Computed values

Formula; Symmetry; System; experiment; Functional; Remark; Volume [Å³/atom]
2H-InAs; -; (0001) in-plane biaxial strain of -1.5%; unstrained InAs (F-43m): volume 27.79 Å³/atom (diffraction); PET-OMAD-S (machine-learned potential); -; 27.7
K3Mn2Cl7; I4/mmm; -; -; DFT (PBE); -; 27.4
Sn2PbSi; Pmm2; (001) in-plane biaxial strain of -1.5%; -; DFT (PBE); -; 33.4
Ge3Hf3N8; Pm; -; -; PET-MAD-S 1.6 (machine-learned potential); -; 14.2
TaZrC; P3m1; -; -; revTPSS; -; 15.1
Ti2SnO6; C222; -; -; DFT (PBEsol); -; 20.8
CuPt-ordered Ga0.5Al0.5As; -; -; -; DFT (PBE); -; 23.8
L12 Fe3Ga; Pm-3m; spins ferromagnetic; Fe3Ga (Pm-3m): volume 12.67 Å³/atom (diffraction); DFT (PBEsol); -; 11.8
Ti2NbTa2C5; C2/m; -; -; SevenNet-0 (machine-learned potential); -; 10.9
NaSr2SiI; P4mm; +2% uniaxial strain along [001]; -; DFT (PBEsol); -; 42.8
InTe; F-43m; -; InTe (Fm-3m): volume 29.22 Å³/atom (diffraction); DFT-LDA; -; 40.8
Cr; Im-3m; -; volume 11.99 Å³/atom (diffraction); DFT-LDA; doubtful; 10.9
Mn2AgAl; P4/mmm; antiferromagnetic order between adjacent (001) planes; -; DFT-LDA; -; 13.2
MgScGaO4; R3m; +3% biaxial strain in the (0001) plane; -; DFT (PBEsol); -; 11.6
Ba3ZrTi2Se9; P4mm; -; -; DFT (PBEsol); -; 26.1
Zn2SnSiO6; R3; -; -; rigid-ion Morse (force field); -; 10.1